{"formula": "CoVSe4", "sg": "Cmmm", "case": "at 10 GPa", "xc": "LDA", "length of lattice vector a [angstrom]": 7.650, "length of lattice vector b [angstrom]": 7.811, "c-axis length [angstrom]": 3.370, "density [g/cm³]": 7.021, "average nearest-neighbor distance [angstrom]": 2.270, "d_min(Se–first shell) [angstrom]": 2.259}
{"formula": "Cd2CuAg", "sg": "P4/mmm", "xc": "PBE", "min. optical phonon freq. at Γ (imag. as negative) [1/cm]": 81.40}
{"formula": "Cd2OSe", "sg": "R-3m", "xc": "SevenNet-l3i5 (machine-learned potential)", "V/N [Å^3/atom]": 18.3}
{"formula": "MoWSe2Te2", "sg": "P-6m2", "xc": "optB88-vdW", "remark": "without LO-TO splitting", "top zone-centre optical mode [1/cm]": 318}
{"formula": "PdBrCl", "sg": "Cc", "xc": "HSE06@PBE", "calculated band-gap energy [eV]": 1.98}
{"formula": "Hf2SnSiO8", "sg": "I-4m2", "xc": "SevenNet-0 (machine-learned potential)", "min. optical phonon freq. at Γ (imag. as negative) [1/cm]": 33.49}
{"formula": "AuCu3", "sg": "Pm-3m", "case": "on the lattice of AuAg3", "xc": "PBE", "density of states within about 0.2 eV of the Fermi energy [states/eV per atom]": 0.366}
{"formula": "TaHfO4", "sg": "P-4m2", "xc": "PBE", "calculated band-gap energy [eV]": 0.00}
{"formula": "ordered Ge0.5Si0.5O2", "sg": "Cmmm", "xc": "HSE06", "calculated band-gap energy [eV]": 5.09}
{"formula": "elpasolite dipotassium sodium hexafluoroaluminate", "xc": "r2SCAN", "remark": "without LO-TO splitting", "top zone-centre optical mode [1/cm]": 591, "observed": "highest zone-centre phonon = 590 cm⁻¹ (infrared band)"}
{"formula": "ordered InP0.5Sb0.5", "sg": "Pmn2_1", "xc": "PBE", "enthalpy of formation [eV/atom]": -0.15}
{"formula": "magnesia", "xc": "r²SCAN+rVV10", "remark": "doubtful: it includes the strain energy of another functional's geometry", "enthalpy of formation [eV/atom]": -3.02, "observed": "formation enthalpy = -3.118 eV/atom (298 K, Kubaschewski thermochemical tables)"}
{"formula": "SnCuF6", "sg": "P-1", "xc": "PBEsol", "length of lattice vector a [angstrom]": 5.104, "length of lattice vector b [angstrom]": 5.197, "c-axis length [angstrom]": 5.410, "density [g/cm³]": 4.527, "average nearest-neighbor distance [angstrom]": 1.931}
{"formula": "Al7Au3Lu", "sg": "R-3c", "case": "-0.5% uniaxial deformation along [11-20]", "xc": "r2SCAN", "length of lattice vector a [angstrom]": 8.015, "c-axis length [angstrom]": 20.91, "density [g/cm³]": 8.203, "average nearest-neighbor distance [angstrom]": 2.626, "d_min(Lu–first shell) [angstrom]": 3.205, "maximum first-shell bond length around lutetium [angstrom]": 3.348, "observed": "unstrained Al7Au3Lu (R-3c): a = 7.991 Å (single crystal, 295 K, single-crystal X-ray diffraction)"}
{"formula": "AlYN2", "sg": "I4_1/amd", "xc": "PET-OMat-S+D3(BJ) (machine-learned potential)", "enthalpy of formation [eV/atom]": -1.41}
{"formula": "ilmenite CdTiO3", "sg": "R-3", "xc": "HSE06", "calculated E_g^dir [eV]": 4.790, "observed": "CdTiO3 (R-3): band gap = 4.0 eV (film, 151.04 nm, UV-Vis transmission)"}
{"formula": "NbZr6N7", "sg": "R-3m", "xc": "MACE-MPA-0 (machine-learned potential)", "min. optical phonon freq. at Γ (imag. as negative) [1/cm]": 65.19}
{"formula": "ordered HgS0.5Se0.5", "sg": "Amm2", "case": "at the lattice parameters of Pb2SSe", "xc": "rev-vdW-DF2", "avg. Fermi velocity v_F [10⁵ m/s]": 2.846}
{"formula": "Ga5InN2As4", "sg": "Pm", "xc": "PBEsol", "enthalpy of formation [eV/atom]": -0.14}
{"formula": "bismuth trichloride", "case": "sheet, in-plane uniaxial ε = +1.6%, ⊥ shortest lattice translation", "xc": "HSE06", "conduction band minimum below the vacuum level [eV]": 4.26}
{"formula": "AlCuAsI", "case": "sheet, strained +4.8% along both in-plane axes", "xc": "PBE", "remark": "doubtful", "strain energy [meV/atom]": 25.96}
{"formula": "Al4Se3S", "sg": "P3m1", "xc": "r²SCAN+D3(BJ)", "min. optical phonon freq. at Γ (imag. as negative) [1/cm]": 20.94}
{"formula": "SnHfSr2O6", "sg": "I4/m", "xc": "PBEsol", "min. optical phonon freq. at Γ (imag. as negative) [1/cm]": -73.61, "relative permittivity ε_r (electronic contribution, averaged over directions)": 4.264, "direction-averaged n(0)": 2.065, "birefringence (n_e − n_o)": 0.031}
{"formula": "PtSnSe4", "case": "sheet, strained -3% along both in-plane axes", "xc": "r2SCAN", "conduction band minimum below the vacuum level [eV]": 4.70}
{"formula": "ordered W0.25Mo0.75N", "sg": "P-3m1", "xc": "PET-MAD-S 1.6 (machine-learned potential)", "min. optical phonon freq. at Γ (imag. as negative) [1/cm]": 83.45}
{"formula": "Ni2YP2", "sg": "I4/mmm", "xc": "PBE", "length of lattice vector a [angstrom]": 3.879, "c-axis length [angstrom]": 9.403, "density [g/cm³]": 6.295, "average nearest-neighbor distance [angstrom]": 2.416, "observed": "a = 3.859, c = 9.332 Å (powder)"}
{"formula": "Mn2HfSr3O9", "sg": "P4mm", "case": "under biaxial strain of -2.25% in the (001) plane, other dimensions fixed", "xc": "r2SCAN", "total magnetic moment per atom [μ_B/atom]": 0.00}
{"formula": "rutile stannic oxide", "sg": "P4_2/mnm", "xc": "HSE06@PBE", "calculated band-gap energy [eV]": 3.00, "observed": "band gap = 3.7 eV (n-type)"}
{"formula": "cesium tetrachlorochromate(II)", "sg": "I4/mmm", "case": "(001) biaxial strain, ε = -1%", "xc": "PBE", "V/N [Å^3/atom]": 32.4}
{"formula": "ZrBaO2Se", "sg": "P4/mmm", "xc": "HSE06@PBE", "calculated band-gap energy [eV]": 3.06}
{"formula": "ScTeCl", "case": "sheet, on the lattice of GaTeCl", "xc": "r2SCAN", "remark": "doubtful", "d_avg (Sc site to first-shell neighbours) [angstrom]": 2.264}
{"formula": "Mn2LaGe2", "sg": "I4/mmm", "case": "(001) biaxial strain, ε = -4.5%", "xc": "PBE", "V/N [Å^3/atom]": 17.7}